Q: What does GLLB-SC give for MgCdTe2 (P-4m2)?
A: The calculated band gap is 2.6 eV.

Task: estimate the GW (G0W0@r2SCAN) result for BaAg2GeSSe3 (P1) (+2% strain along [100], no Poisson relaxation).
Answer: calculated band gap 1.3 eV

Task: estimate the DFT (LDA) result for Mg4Cd2TeSe5 (P1).
Answer: calculated band gap 1.7 eV

Task: estimate the DD-r2SCANH result for zirconium germanate (Cmmm) ((010) biaxial strain, ε = +1.6%).
Answer: calculated band gap 3.6 eV

Q: What does DFT (PBEsol) give for SbGa2NAs2 (Imm2)?
A: The calculated band gap is 0.0 eV.

Q: What does r2SCAN+rVV10 give for CaSc2HfO6 (R-3)?
A: The calculated band gap is 5.0 eV.

Task: estimate the hybrid DFT (HSE06) result for Ti2RhPtGe2 (P-6m2).
Answer: calculated band gap 0.0 eV

Task: estimate the DFT (PBEsol) result for NiSn4 (I4/mmm) ((001) biaxial strain, ε_∥ = +2.4%, ε_⊥ = 0).
Answer: calculated band gap 0.0 eV

Q: What does DD-r2SCANH give for KAu (P-6m2)?
A: The calculated band gap is 2.7 eV.

Task: estimate the mTASK result for Al2PAs (P3m1) (at 2 GPa).
Answer: calculated band gap 3.0 eV

Task: estimate the hybrid DFT (HSE06) result for Ba3Ga3Ge2SbO14 (P321).
Answer: calculated band gap 5.0 eV

Task: estimate the CAM-B3LYP result for Pb2SnSe2Te (P3m1) (remark: doubtful: it relaxed to a cell whose proportions differ from the given one's by over 8%).
Answer: calculated band gap 3.0 eV

Q: What does hybrid DFT (HSE06) give for GaAl2B2N5 (R3m)?
A: The calculated band gap is 3.9 eV.

Task: estimate the hybrid DFT (HSE06) result for CuYGe (P63mc) (on the lattice of CuYSn).
Answer: calculated band gap 0.0 eV

Q: What does rev-vdW-DF2 give for TaNb (Fd-3m)?
A: The calculated band gap is 0.0 eV.

Task: estimate the DD-RSH-CAM result for InGaS2Se (Cm).
Answer: calculated band gap 1.8 eV

Q: What does TM give for TiNb2Au9 (P-3m1)?
A: The calculated band gap is 0.0 eV.

Q: What does DFT (PBEsol) give for In2AlP2Sb (P3m1) (on the lattice of In2GaP2Sb)?
A: The calculated band gap is 0.0 eV.

Task: estimate the hybrid DFT (HSE06) result for Ti4CoPd (P4/mmm).
Answer: calculated band gap 0.0 eV

Q: What does r2SCAN50 give for tetragonal zircon BiVO4 (I41/amd) (+4.5% uniaxial strain along [001], other dimensions held)?
A: The calculated band gap is 6.8 eV.

Task: estimate the DD-r2SCANH result for Cs2LiInF6 (P-3m1) (+0.75% [11-20]/[0001] shear strain).
Answer: calculated band gap 11.2 eV

Task: estimate the optB86b-vdW result for ZnAl2GeN4 (Pm).
Answer: calculated band gap 1.4 eV

Q: What does GW (G0W0@PBEsol) give for Al5C3N (P63mc) ((10-10) biaxial strain, ε = -3%)?
A: The calculated band gap is 1.2 eV.
In experiments on unstrained Al5C3N (alloy, P63/mmc), the band gap is 2.2 eV.

Q: What does DFT (r2SCAN) give for TiTa2 (I4/mmm)?
A: The calculated band gap is 0.0 eV.

Q: What does hybrid DFT (HSE06) give for PtRh2 (P-3m1)?
A: The calculated band gap is 0.0 eV.

Task: estimate the SCAN0 result for BaBi2O6 (P-31m) (on the lattice of SrBi2O6).
Answer: calculated band gap 3.7 eV
Experimentally, unstrained BaBi2O6 (P-31m) has a band gap of 2.6 eV (powder, 295 K, diffuse reflectance).

Q: What does DFT (PBEsol) give for copper(I) tetracyanoborate (P-43m)?
A: The calculated band gap is 3.3 eV.

Q: What does LDA (VWN) give for VAu5 (P2/m)?
A: The calculated band gap is 0.0 eV.

Task: estimate the DD-PBE0 result for IBrCl2 (Cm).
Answer: calculated band gap 2.5 eV

Q: What does HSEsol give for HfIn2 (P4/mmm)?
A: The calculated band gap is 0.0 eV.

Task: estimate the hybrid DFT (HSE06) result for MgZnSe2 (Pmma).
Answer: calculated band gap 2.6 eV

Q: What does revM06 give for Ga4PAs3 (P-4m2)?
A: The calculated band gap is 3.0 eV.
Experiment gives Ga4PAs3 (alloy, F-43m) a band gap of 1.72 eV (film, photoluminescence).